Measurements on RuTi (Pm-3m) find a volume of 14.47 Å³/atom (diffraction). With PBEsol, we obtain for CsCl-type RuTi an atomic volume of 14.2 Å³/atom.
Calculations on PbTiS3 (space group Pm-3m) (at 3 GPa) with PW91 yield a density of states within about 0.2 eV of the Fermi energy of 0.302 states/eV per atom.
Calculations on MnCoNi6 (space group P4/mmm) with LDA yield a total magnetic moment per atom of 1.04 Bohr magnetons per atom.
With r2SCAN, we obtain for MnNiW2O8 (space group C2/m) a total magnetic moment per atom of 0.58 Bohr magnetons per atom.